{"compound": "Li₂TlAsS₄", "space_group": "I4̄2m, No. 121", "system": "(100) biaxial strain, ε = +1%", "method": "DFT-PBEsol", "theoretical band gap E_g [eV]": 1.23}
{"compound": "Co3AuN", "space_group": "P-4m2", "method": "PBEsol+SOC", "remark": "not the ground state; doubtful: the average over energy may be far from the value at the Fermi level itself, and can even change the other way", "DOS within ~0.4 eV of E_F [states/eV per atom]": 1.555}
{"compound": "AuCuZn₂", "space_group": "Pmmn, No. 59", "system": "(001) biaxial strain, ε = -1.6%", "method": "DFT-r2SCAN", "DOS within ~0.2 eV of E_F [states/eV per atom]": 0.282}
{"compound": "La₃RuSn", "space_group": "Fmmm, No. 69", "method": "PET-OMat-S (machine-learned potential)", "Voigt–Reuss–Hill shear modulus [GPa]": 15.16, "Young's modulus E in the Hill approximation [GPa]": 41.24, "Poisson's ratio (Voigt–Reuss–Hill average)": 0.360, "longitudinal acoustic velocity (polycrystalline average) [km s⁻¹]": 3.062, "polycrystalline transverse sound velocity [km s⁻¹]": 1.433, "Debye temperature from elastic constants [K]": 157.0}
{"compound": "GeSe₂ (germanium(IV) selenide)", "space_group": "I4̄2d, No. 122", "system": "(001) biaxial strain, ε = +2.4%", "method": "GW (G0W0@HSE06)", "theoretical band gap E_g [eV]": 3.37, "lab value": "unstrained GeSe2 (amorphous): optical gap = 2.24 eV (298 K, approximate)"}
{"compound": "ordered AgBr₀.₅I₀.₅", "space_group": "P4/mmm, No. 123", "system": "in the Na₂BrI lattice", "method": "DFT (LDA)", "theoretical band gap E_g [eV]": 0.28}
{"compound": "Cd2InVAs4", "space_group": "I-4", "method": "DFT-r2SCAN", "mean atomic volume [Å³ per atom]": 26.3}
{"compound": "CsZnBiBr₆", "space_group": "P3̄1c, No. 163", "method": "DFT-r2SCAN", "average electron effective mass [m_0]": 1.07}
{"compound": "TaRuCoPt", "space_group": "Pmmm, No. 47", "method": "DFT-PBEsol", "theoretical band gap E_g [eV]": 0.00}
{"compound": "Al₂Te₅", "space_group": "C2/m, No. 12", "method": "DFT-r2SCAN", "DOS within ~0.2 eV of E_F [states/eV per atom]": 0.463}
{"compound": "CrPt₂Cd", "space_group": "P4/mmm, No. 123", "system": "in the CrPt₂Ag lattice", "method": "DFT-PBEsol", "theoretical band gap E_g [eV]": 0.00}
{"compound": "YMnRh₂", "space_group": "P4/mmm, No. 123", "method": "DFT-PBEsol", "magnetocrystalline anisotropy energy per unit volume (positive values favor an easy axis) [MJ/m³]": -0.612, "orbital magnetic moment of the most magnetic element [μB]": 0.018, "Poisson's ratio (Voigt–Reuss–Hill average)": 0.333, "longitudinal acoustic velocity (polycrystalline average) [km s⁻¹]": 4.955, "polycrystalline transverse sound velocity [km s⁻¹]": 2.480, "Debye temperature from elastic constants [K]": 326.7}
{"compound": "TlInSe", "space_group": "C2/m, No. 12", "method": "PET-OMAD-S (machine-learned potential)", "mean atomic volume [Å³ per atom]": 28.6}
{"compound": "Mg₂SiO₄ (dimagnesium silicate)", "space_group": "P3̄m1, No. 164", "system": "-2.4% (0001) biaxial strain, out-of-plane dimension fixed", "method": "HSE06+BSE", "binding energy E_bind of the lowest momentum-direct exciton [eV]": 0.763, "real part of the complex refractive index at 589 nm with excitonic effects": 1.716, "lab value": "unstrained Mg2SiO4 (olivine): refractive index = 1.651 (at 589 nm, mean index)"}
{"compound": "Cr₂Os", "space_group": "Fd3̄m, No. 227", "method": "PBEsol+SOC", "DOS within ~0.2 eV of E_F [states/eV per atom]": 0.814}
{"compound": "Y₃Pd₂Mg", "space_group": "P4/mmm, No. 123", "system": "in the Y₃Pd₂Al lattice", "method": "HISS", "theoretical band gap E_g [eV]": 0.00}
{"compound": "TaAu₂", "space_group": "P6/mmm, No. 191", "method": "DFT-r2SCAN", "mean atomic volume [Å³ per atom]": 17.2}
{"compound": "C3H12GaN", "space_group": "R3m", "method": "rVV10", "remark": "doubtful: two programs disagree under rVV10", "lowest q = 0 optical phonon frequency ν_opt (minus sign if imaginary) [1/cm]": -71.41}
{"compound": "Sn2S3Se", "space_group": "P3m1", "system": "+3% biaxial strain in the (0001) plane", "method": "rev-vdW-DF2", "hole conductivity effective mass (directional harmonic mean) [m_0]": 0.529, "strain-induced change in total energy [meV per atom]": 16.66, "⟨σ_∥⟩ (tension positive) [GPa]": 3.552}
{"compound": "BaVO3", "space_group": "Pm-3m", "method": "DFT-r2SCAN", "a [Å]": 3.938, "mass per unit volume [g/cm^3]": 6.422, "mean nearest-neighbor separation [Å]": 2.132, "lab value": "a = 3.943 Å (295 K, Rietveld analysis of diffraction data)"}
{"compound": "corundum-type indium sesquioxide", "space_group": "R3̄c, No. 167", "system": "-4.5% uniaxial strain parallel to [11̄00]", "method": "DFT-r2SCAN", "mean atomic volume [Å³ per atom]": 12.7, "lab value": "unstrained In2O3 (R-3c): volume = 12.61 Å³/atom (diffraction)"}
{"compound": "KCdCO₃Cl", "space_group": "P6̄m2, No. 187", "method": "SCAN", "theoretical minimum direct energy gap [eV]": 2.093}
{"compound": "Ca₂Hf₂ZrO₈", "space_group": "C2/m, No. 12", "method": "TASK", "average electron effective mass [m_0]": 1.10}
{"compound": "Mg3Hg2SeTe4", "space_group": "R3m", "method": "DFT-r2SCAN", "average electron effective mass [m_0]": 0.09}